At the r2SCAN level, AlPO₄ (I4̄, No. 82) (-2% biaxial strain in the (001) plane) shows a strain energy per atom of 1.305 meV/atom and a mean in-plane stress (negative in compression) of -0.685 GPa.
According to HSE06@PBE, ordered Sn₀.₅Si₀.₅O₂ (C222₁, No. 20) (+1.6% uniaxial strain along [100]) has a calculated minimum direct band gap of 4.722 eV.
According to PBEsol, cotunnite (PbCl₂) (Pnma, No. 62) (+3.6% biaxial strain in the (010) plane, other dimensions held) has a lowest optical-branch frequency at the BZ center (negative for an imaginary mode) of 14.98 1/cm, an average ε∞ of 4.815 and a long-wavelength index of refraction (isotropic average) of 2.194. In the lab, unstrained PbCl2 (Pnma) shows an electronic permittivity of 4.5 (square of refractive index) and a refractive index of 2.217 (293 K).
At the GFN1-xTB (tight binding) level, ordered Ge₀.₅Si₂.₅N₄ (I4̄, No. 82) (-0.75% uniaxial strain along [110]) shows a cell volume per atom of 10.6 Å³ per atom.
According to GLLB-SC, SrAl₂TiO₆ (R32, No. 155) (at 1.5 GPa) has a hole effective mass mh* harmonically averaged over directions of 1.472 m_0.
At the PBE level, ordered MgSn₀.₅Si₀.₅N₂ (I4̄, No. 82) (+0.8% uniaxial strain along [001]) shows a cell volume per atom of 12.5 Å³ per atom.
At the EAM (force field) level, A15 Mo₃Pt (Pm3̄n, No. 223) shows a cell volume per atom of 16.0 Å³ per atom. Measurements on Mo3Pt (Pm-3n) find a volume of 15.50 Å³/atom (diffraction).
At the LDA level, 24R-SiC (at 1.5 GPa) shows a volume strain εV of -0.646 %.
According to SevenNet-l3i5 (machine-learned potential), Y₂LuScO₆ (P3m1, No. 156) (P3m1 order with 40% unlike pairs) has a relative energy taking the P3m1 atomic ordering with 20% unlike-species pairs as zero of -4.579 meV/atom.
At the LDA level, ordered InAl₀.₅Ga₀.₅O₃ (R3, No. 146) shows a calculated minimum direct band gap of 2.079 eV.
According to LAK, CsCl-type CuZr has an E_form of -0.05 eV/atom.
At the LDA level, zincblende ZrC (F4̄3m, No. 216) shows a polycrystalline shear modulus in the Voigt-Reuss-Hill approximation of 37.81 GPa, a polycrystalline Young's modulus (Hill) of 105.2 GPa, a C11 of 191.2 GPa, a C12 of 145.0 GPa and a C44 of 52.63 GPa. In experiments on ZrC (Fm-3m), the Young's modulus is 407 GPa (single crystal). In experiments on ZrC (NaCl type, Fm-3m), the shear modulus is 165 GPa.
At the r2SCAN level, Ba2PbSnO6 (P4/mmm) (+0.5% uniaxial strain along [110]) shows a lattice parameter along the a axis of 5.974 Å, a cell parameter along the c axis of 4.210 Å, a crystallographic density Dx of 7.697 g/cm³, an average nearest-neighbor distance ⟨dNN⟩ of 2.256 Å, a d_min(Sn–first shell) of 2.053 Å and a d_max from Sn to its first coordination shell of 2.105 Å.
At the MACE-MPA-0 (machine-learned potential) level, Ge5Sn (Imm2) shows a cell volume per atom of 25.1 Å³ per atom.
At the revPBE level, Rh₃O₄ (Fd3̄m, No. 227) shows a magnetic moment of 0.00 μ_B/atom.
According to PBE, Ba₂ScTaO₆ (P4/mmm, No. 123) (-3.6% biaxial strain in the (001) plane) (remark: doubtful) has a me* of 0.42 m_0.
At the PBE level, LiSbO₃ (R3̄, No. 148) shows a cell volume per atom of 11.9 Å³ per atom. Measurements on LiSbO3 (Pnna) find a volume of 10.78 Å³/atom (diffraction).
According to LDA, TaVO₅ (Pmm2, No. 25) has an E_form of -2.85 eV/atom.
At the r2SCAN level, Hf₃ZrTi₂N₆ (P1̄, No. 2) shows an electronic density of states near the Fermi level (within about 0.4 eV) of 0.361 states/eV per atom.
According to PBE+D3(BJ), ordered Sn₀.₅Ge₀.₅Sb₂Te₄ (Cm, No. 8) (-1% biaxial strain in the (100) plane) has a strain energy per atom of 1.409 meV/atom and a mean in-plane stress (negative in compression) of -0.732 GPa.
According to revPBE, fcc Ag has an electronic density of states near the Fermi level (within about 0.2 eV) of 0.280 states/eV per atom, a mean Fermi speed of 13.77 10⁵ m/s, an intraband plasma frequency ωp (isotropic average) of 8.869 eV and a direction-averaged ρλ of 8.853 10⁻¹⁶ Ω m². Experimentally, Ag (Fm-3m) has a plasma energy of 9 eV (approximate, Drude plasma energy).
According to LDA, HgMnTe₂ (P3̄m1, No. 164) (remark: doubtful: it relaxed to a cell whose proportions differ from the given one's by over 8%; without LO-TO splitting) has a highest-frequency Γ mode without LO–TO splitting of 242 1/cm.
According to WC, Sr₂HfPbO₆ (P4/mmm, No. 123) has a calculated electronic band gap of 0.71 eV.
At the EAM (force field) level, Au7Ag (Pmmm) shows a cell volume per atom of 16.9 Å³ per atom.
At the GW (G0W0@PBE) level, MgZnO2 (P3m1) (-4.5% biaxial strain in the (0001) plane) shows a calculated electronic band gap of 3.55 eV. Experimentally, Mg0.5Zn0.5O (alloy) has a band gap of 4.5 eV (film, metastable solid solution).
At the PET-OMat-S (machine-learned potential) level, tetragonal Ta₅Si₃ (+0.8% biaxial strain in the (001) plane) shows a cell volume per atom of 16.2 Å³ per atom. As measured, unstrained Ta5Si3 (I4/mcm) has a volume of 15.76 Å³/atom (diffraction).
At the HSE06@PBE level, SnGe2N4 (Imma) (+0.75% biaxial strain in the (001) plane) shows a calculated electronic band gap of 1.41 eV.
According to PBEsol, wurtzite BeS has a hole effective mass mh* harmonically averaged over directions of 0.578 m_0.
According to r2SCAN, ordered Hf₀.₅Ti₀.₅N (Cm, No. 8) has an E_form of -1.97 eV/atom.
At the PBEsol level, Cs₄HfGeCl₁₂ (R3̄m, No. 166) shows a crystallographic density Dx of 3.690 g/cm³, an average nearest-neighbor distance ⟨dNN⟩ of 2.654 Å, a lattice parameter along the a axis of 7.277 Å, a cell parameter along the c axis of 35.56 Å and a mean bond length between the Hf site and its 6 nearest neighbours of 2.445 Å.
At the LDA level, NaI (Pm3̄m, No. 221) shows a hole effective mass mh* harmonically averaged over directions of 0.658 m_0.
According to PBEsol, GaVC₂ (P6₃mc, No. 186) has a lowest optical-branch frequency at the BZ center (negative for an imaginary mode) of 80.02 1/cm.